Computed values

With BLYP, we obtain for orthorhombic SrTaNb2O6 in Amm2, no. 38 (remark: doubtful: it includes the strain energy of another functional's geometry) an E_f of -2.39 eV atom⁻¹.
Calculations on tetragonal CoCuAl2 in P4/mmm, no. 123 with PBE yield an E_f of -0.39 eV atom⁻¹.
Calculations on trigonal ordered W0.5Mo0.5S0.75Se1.25 in P3m1, no. 156 with PET-OMAD-S+D3(BJ) (machine-learned potential) yield a volume of 17.8 Å3/atom.
Calculations on hexagonal NaYPd10 in P6/mmm, no. 191 (+0.8% [0001] uniaxial strain) with SevenNet-l3i5 (machine-learned potential) yield a volume of 18.4 Å3/atom.
With PBE, we obtain for MgCoO2 in Pmn21 a volume of 12.2 Å3/atom.
Calculations on tetragonal HfMo2VO8 in P-4m2, no. 115 with r²SCAN yield a magnetic moment of 0.15 μB per atom.
Calculations on orthorhombic FeB (iron monoboride) in Pnma, no. 62 with WC yield a DOS near E_F (about ±0.2 eV) of 0.751 states/eV per atom, a spin polarisation near the Fermi level of -69.98 % and a largest atomic spin magnetic moment of 1.261 μB. In experiments on it, the ordered moment is 1.1 μB (for Fe, 4 K, magnetisation).
With PBE+D3(BJ), we obtain for trigonal VHfSSe3 in P3m1, no. 156 a volume of 21.1 Å3/atom.
Calculations on a two-dimensional structure of HfSnSSe3 with r²SCAN yield a workfunction of 6.10 eV.
With PBEsol, we obtain for Hf2ZrGeSi2N8 in C2 (+2% uniaxial strain along [010]) a first-shell Si bond distance (max.) of 1.771 Å and an average Poisson strain of -0.710 %.
With GW (G0W0 from PBE), we obtain for ZrCl4 in P2/c a computed energy gap of 5.92 eV.
With PET-MAD-S 1.6 (machine-learned potential), we obtain for CsCl-type AlPd a polycrystalline longitudinal sound velocity of 5.339 km s⁻¹, a S-wave velocity of the polycrystalline material of 2.660 km s⁻¹ and a θ_D from elastic constants of 366.9 K.
Calculations on tetragonal ordered Ba0.5Sr0.5TiO3 in P4/mmm, no. 123 (+1.5% (001) biaxial strain) with GW (G0W0 from PBE) yield a computed energy gap of 3.16 eV. As measured, Ba0.5Sr0.5TiO3 (alloy, Pm-3m) has an optical gap of 3.2 eV (film, spin-coated at 8000 rpm on Si, annealed at 850 C, Tauc plot from reflectance).
Calculations on SI2 in P42/mnm with LDA yield a harmonic mean of the directional hole effective masses of 0.543 m₀, a C11 of 19.37 GPa, a C12 of 16.70 GPa, a C13 of 5.76 GPa and a C33 of 66.03 GPa.
Calculations on rhombohedral ordered MgS0.8Se0.2 in R3m, no. 160 with PET-OMat-S (machine-learned potential) yield a min. optical phonon freq. at Γ (imag. as negative) of 42.33 cm^-1.
Calculations on cubic perovskite barium zirconate with r²SCAN yield a computed E_g (direct) of 3.946 eV. Experimentally, it has a smallest direct gap of 4.89 eV (cubic perovskite, UV-visible transmittance).